Calculated properties

DFT (LDA) gives InAl2As3 [I-4m2] a single-crystal elastic constant C33 of 101.0 GPa, a single-crystal elastic constant C44 of 47.76 GPa, a ν_VRH of 0.279, a theoretical Vickers hardness (H_v, empirical model) of 5.555 GPa, an aggregate compressional wave velocity V_P of 5.150 km/s and a S-wave velocity of the polycrystalline material of 2.853 km/s. DFT (LDA) predicts that InGaNSb [P3m1] has a DOS near E_F (about ±0.2 eV) of 0.250 states/eV per atom. MACE-MPA-0 (machine-learned potential) predicts that ScFe5 [P6/mmm] has a modulus of rigidity (Hill average) of 79.57 GPa, an E_VRH of 196.7 GPa, a single-crystal elastic constant C11 of 220.1 GPa, a single-crystal elastic constant C12 of 67.70 GPa, a single-crystal elastic constant C13 of 72.41 GPa and a single-crystal elastic constant C33 of 255.1 GPa. PET-OMAD-S (machine-learned potential) predicts that Li4NCl [R-3m] (-2% (0001) biaxial strain) has a strain energy per atom of 3.598 meV per atom and a mean in-plane stress σ_∥ (positive = tensile) of -2.418 GPa. DFT-r2SCAN predicts that Ta2MoVC4 [C2/m] has a volume of 10 Å³/atom. DFT-r2SCAN predicts that C5Si11 [Pm] has a volumetric mass density of 2.686 g/cm^3, a mean NN distance of 1.901 Å, an a of 6.364 Å, a unit-cell edge length b of 3.065 Å, a length of lattice vector c of 11.80 Å and a conventional unit cell angle β of 97.90 °. DFT-r2SCAN gives MgCo6Ge6 [P6/mmm] (+1.2% uniaxial strain along [11-20]) an a of 5.021 Å, a length of lattice vector c of 7.595 Å, a volumetric mass density of 8.087 g/cm^3, a mean NN distance of 2.415 Å, a minimum first-shell coordination distance d_min of Mg of 2.561 Å and a maximum distance from Mg to its first-shell neighbors of 3.174 Å. Experiment gives unstrained MgCo6Ge6 (P6/mmm) a = 5.071, c = 7.745 Å (diffraction). MACE-MPA-0 (machine-learned potential) predicts that Sn3CO8 [C2] has a modulus of rigidity (Hill average) of 41.77 GPa and an E_VRH of 109.8 GPa. DFT-PBE gives ZrMoCN [P3m1] (strained +2.25% in shear between [11-20] and [1-100]) a mean NN distance of 2.228 Å, a minimum first-shell coordination distance d_min of N of 2.233 Å and a maximum distance from N to its first-shell neighbors of 2.324 Å. DFT-PBE gives ScCu2 [I4/mmm] (-0.8% (001) biaxial strain) a lowest q = 0 optical phonon frequency ν_opt (minus sign if imaginary) of 156.4 cm⁻¹. DFT-PBEsol gives AlB2-type YB2 [P6/mmm] (-1.5% uniaxial strain along [1-100]) a lowest q = 0 optical phonon frequency ν_opt (minus sign if imaginary) of 356.6 cm⁻¹. DFT-r2SCAN predicts that Ga4As2N3Sb3 [Cm] has an average As-site bond length (first coordination sphere) of 1.936 Å. PET-MAD-S 1.6 (machine-learned potential) gives Ca3PF3 [Pm-3m] (remark: without LO-TO splitting) a highest-frequency Γ mode without LO–TO splitting of 410 cm⁻¹. HSE06@PBE gives a sheet of InSe a theoretical minimum vertical band gap of 2.721 eV. RPBE gives MgInAlO4 [R3m] (at p = 3 GPa) a hole conductivity effective mass (directional harmonic mean) of 2.563 m0. Stillinger-Weber (force field) gives ordered ZnS0.5Se0.5 [P3m1] a volume of 21 Å³/atom. DFT-PBE gives alpha-ferrous sulfate (ferromagnetically ordered) a net magnetization of 0.7 μB/atom. DFT-PBEsol predicts that ordered Si0.5Ge0.5 [Imm2] (+0.8% [100] uniaxial strain) (remark: doubtful: the gap is so narrow that the bands may be inverted) has a m_e* of 0.27 m0. DFT-PBEsol predicts that ordered NiAs0.5Sb0.5 [P-6m2] (at p = 2 GPa) has a volume of 15 Å³/atom. DFT-PBE gives Hf2SnSiO8 [Immm] a volume of 11 Å³/atom. RPBE gives Pb4SnSe5 [I4/mmm] (+1% biaxial strain in the (001) plane) a strain energy per atom of 2.120 meV per atom and a mean in-plane stress σ_∥ (positive = tensile) of 1.053 GPa. DFT-PBEsol predicts that Hf4AgCu [C2/m] (-3% uniaxial strain along [001]) has a volume of 19 Å³/atom. DFT (LDA) gives VZrGe2 [Cmmm] (at p = 5 GPa) a DOS near E_F (about ±0.2 eV) of 0.687 states/eV per atom and an average electron speed at the Fermi level of 3.101 10⁵ m/s. GW (G₀W₀@PBEsol) gives rock-salt sodium chloride [Fm-3m] (-1% [001] uniaxial strain) a theoretical VBM–CBM gap of 8.0 eV. In experiments on unstrained NaCl (Fm-3m), the band gap is 8.8 eV (single crystal, approximate, from Wannier-Mott exciton series limit).